First-principles data

| Formula | Symmetry | Case | Method | Remark | Result | measured |
|---|---|---|---|---|---|---|
| D03 GaFe3 | Fm-3m | at 6 gigapascals | PET-OMat-S (machine-learned potential) | - | lowest optical-branch frequency at the BZ center (negative for an imaginary mode) 220.6 cm-1 | - |
| trigonal AlMgTlCl6 | P312 | - | r²SCAN+SOC | - | conduction-band effective mass 1.05 m₀ | - |
| Sr2CrNbO6 | C2/m | - | HSE06 | not the ground state | d_min(O–first shell) 1.969 Å; maximum distance from O to its first-shell neighbors 1.977 Å | - |
| ScZr3C | Pm-3m | - | MACE-MPA-0 (machine-learned potential) | without LO-TO splitting | maximum zone-center phonon frequency (no LO-TO splitting) 370 cm-1 | - |
| cubic GaRhRuHf | F-43m | under biaxial strain of +4.5% in the (001) plane | PET-OMat-S (machine-learned potential) | - | strain energy per atom 61.83 meV/atom; half-trace of the in-plane stress tensor (compression negative) 13.67 GPa | - |
| hexagonal Sn2Cu2Ag | P-6m2 | - | r2SCAN | - | electronic density of states near the Fermi level (within about 0.2 eV) 0.352 states/eV per atom; intraband plasma frequency ω_p (isotropic average) 6.663 eV; free-carrier plasma energy in the ab plane 6.875 eV; Drude plasma frequency for light polarized along c 6.218 eV; mean ρ_0 × λ over crystal directions 11.10 10⁻¹⁶ Ω m²; ρλ figure of merit for basal-plane transport 10.83 10⁻¹⁶ Ω m² | - |
| orthorhombic Ti2PbCaO6 | Pmm2 | - | MACE-MPA-0 (machine-learned potential) | - | Voigt–Reuss–Hill shear modulus 41.96 GPa; VRH Young's modulus 106.7 GPa; Hill-averaged Poisson ratio 0.272; longitudinal wave velocity of the polycrystalline aggregate 5.034 km/s; transverse acoustic velocity v_T in polycrystalline form 2.818 km/s; Θ_D (elastic) 389.4 K | - |
| orthorhombic ordered Hg0.5Zn0.5S | Pmn21 | - | TPSSh | - | calculated smallest direct gap 1.288 eV | - |
| MgZnSe2 | P3m1 | - | PBEsol | - | E_f -0.92 eV per atom | - |
| tetragonal AlCd2AgTe4 | I-42m | - | PET-OMAD-S (machine-learned potential) | - | average volume per atom 32.1 Å³/atom | - |
| tetragonal Zn2CuNiPd2Ti2 | P-4m2 | - | vdW-DF3-opt1 | - | average volume per atom 13.6 Å³/atom | - |
| orthorhombic CrW3 | Cmmm | - | HISS | without LO-TO splitting | maximum zone-center phonon frequency (no LO-TO splitting) 315 cm-1 | - |
| CsSnFBr2 | P21/m | - | r2SCAN | - | average volume per atom 31.9 Å³/atom | - |
| tetragonal Cu2NiTa | P4mm | - | r²SCAN+rVV10 | - | average volume per atom 12.7 Å³/atom | - |
| K3Br2Cl | Cmcm | - | SevenNet-l3i5 (machine-learned potential) | - | E_f -1.88 eV per atom | - |
| triclinic CdZn5S2Se4 | P1 | - | r2SCAN | - | lowest optical-branch frequency at the BZ center (negative for an imaginary mode) 52.49 cm-1 | - |
| rhombohedral AuSiAs | R3m | - | optB88-vdW | - | conduction-band effective mass 0.17 m₀ | - |
| cubic MgS2 | Pa-3 | - | PBEsol | - | average volume per atom 18.6 Å³/atom | - |
| orthorhombic AlTiSi | Cmcm | - | HSE06 | - | calculated VBM–CBM gap 0.00 eV | - |
| orthorhombic ordered La3Zn1.5Cd0.5 | Amm2 | - | r2SCAN | - | average volume per atom 29.5 Å³/atom | - |
| orthorhombic PdF4 | Fdd2 | - | HSE06 | doubtful | average volume per atom 13.1 Å³/atom | volume = 12.57 Å³/atom (diffraction) |
| orthorhombic AuY2Ge | Amm2 | - | HSE06 | - | electronic density of states near the Fermi level (within about 0.2 eV) 0.284 states/eV per atom; mean Fermi speed 4.687 10⁵ m/s | - |
| HgCd3SSe3 | Cm | - | HSE06 | - | highest zone-center phonon frequency of the computed cell 259.8 cm-1 | - |
| monoclinic ZnLiPd4Ca4 | C2/m | - | PET-OMat-S (machine-learned potential) | without LO-TO splitting | maximum zone-center phonon frequency (no LO-TO splitting) 368 cm-1 | - |
| monoclinic TaCsOBr2Cl2 | C2 | - | SevenNet-0 (machine-learned potential) | - | average volume per atom 30.9 Å³/atom | - |
| tetragonal ordered Rb2S0.5Se0.5 | P4/mmm | under biaxial strain of +1% in the (001) plane | HSE06 | - | calculated smallest direct gap 2.766 eV; strain energy per atom 0.675 meV/atom; half-trace of the in-plane stress tensor (compression negative) 0.310 GPa | - |
| tetragonal ZnAgSc4 | P4/mmm | - | PBEsol | - | bulk resistivity at room temperature 104.8 micro-ohm cm | - |
| orthorhombic AlYO3 | Imma | -3% uniaxial deformation along [100] | r²SCAN+D3(BJ) | - | average volume per atom 9.8 Å³/atom | unstrained AlYO3 (P63/mmc): volume = 12.34 Å³/atom (diffraction) |
| trigonal Nb2SrPb3O9 | P-3m1 | - | LDA | doubtful | direction-averaged hole mass m_h (harmonic mean) 0.555 m₀ | - |
| trigonal Zn2Au2SrMg | P-3m1 | - | r2SCAN | - | phonon resistivity ρ_ph perpendicular to c at T = 300 K 8.510 micro-ohm cm; dimensionless electron–phonon coupling λ_el-ph 0.380; electronic mean free path at T = 300 K 11.21 nm | - |
| tetragonal PtAuCaGe2 | I-4m2 | - | PET-OMAD-S (machine-learned potential) | - | E_f -0.60 eV per atom | - |
| tetragonal In2Ir | P4/mmm | - | SevenNet-l3i5 (machine-learned potential) | doubtful: it relaxed to a cell whose proportions differ from the given one's by over 8% | lowest optical-branch frequency at the BZ center (negative for an imaginary mode) 77.16 cm-1 | - |